| compound | symmetry | system | theory | remark | result | measured |
|---|---|---|---|---|---|---|
| Cd2ZnF6 | Immm | - | PBE | doubtful: it includes the strain energy of another functional's geometry | formation energy -2.14 eV/atom | - |
| half-Heusler MgCuSb | F4̄3m | - | PET-OMat-S (machine-learned potential) | - | shear modulus (Hill average) 36.02 GPa; Young's modulus (Hill average) 91.57 GPa; elastic constant C11 103.6 GPa; elastic constant C12 48.24 GPa; elastic constant C44 42.95 GPa; Poisson's ratio (Hill average) 0.271 | - |
| intermetallic RuMo₂Al | Fm3̄m | - | LDA | - | volume 14.4 Å³/atom | - |
| MgSnN₂ (magnesium tin nitride) | P3m1 | - | PBEsol | without LO-TO splitting | highest zone-center phonon frequency 658 cm-1 | - |
| LuInAsCl | - | atomically thin sheet | PBE+D3(BJ) | doubtful | electron affinity 3.19 eV | - |
| WVO₄ (tungsten vanadium oxide) | Cmmm | - | MACE-MPA-0 (machine-learned potential) | not the ground state; doubtful: it relaxed to a cell whose proportions differ from the given one's by over 8% | volume 11.5 Å³/atom | - |
| W₂Mo₂S₃Se₅ | Cm | -1% biaxial strain in the (100) plane | optB88-vdW | - | hole mass (harmonic mean over directions) 0.899 m_e | - |
| Ta₂Nb₂As₄SbP₃ | Cm | - | SevenNet-l3i5 (machine-learned potential) | - | volume 18.0 Å³/atom | - |
| MgCd₄Zn₃O₈ (magnesium cadmium zinc oxide) | Pm | +2.4% uniaxial strain along [001], other dimensions held | r²SCAN | - | mean distance to the nearest neighbour 2.043 Å; shortest distance from Zn to its first shell of neighbours 1.973 Å; longest distance from Zn to its first shell of neighbours 2.019 Å | - |
| intermetallic MnFePtPd | Pmmm | - | PBE | not the ground state | density of states within about 0.2 eV of the Fermi level 1.086 states/eV per atom; mean Fermi velocity 3.134 10⁵ m/s; spin polarisation near the Fermi level -42.47 %; largest spin moment on one atom 3.404 μB | - |
| RbLiTaNbO6 | R3m | - | HSE06 | - | calculated smallest direct gap 3.962 eV | - |
| GaAlO₃ (gallium aluminum oxide) | R3c | +1% uniaxial strain along [1-100] | HSE06 | - | calculated smallest direct gap 5.803 eV | GaAlO3 (alloy, R-3c): band gap = 6.45 eV (film, XPS energy-loss onset) |
| Sr2NbSnO6 | P4/mmm | - | WC | - | density of states within about 0.2 eV of the Fermi level 0.287 states/eV per atom | - |
| BaSr₂Cl₆ (barium strontium chloride) | P6̄ | -4.5% biaxial strain in the (0001) plane, other dimensions held | BLYP | - | mean electron effective mass 0.57 m_e | - |
| intermetallic Cu₂In₅ | I4/mmm | at 8 GPa | PBE+D3(BJ) | - | density of states within about 0.2 eV of the Fermi level 0.406 states/eV per atom | - |
| Hf2ZrTiN4 | Pmm2 | -1% biaxial strain in the (001) plane | PBE | - | calculated band gap 0.00 eV | - |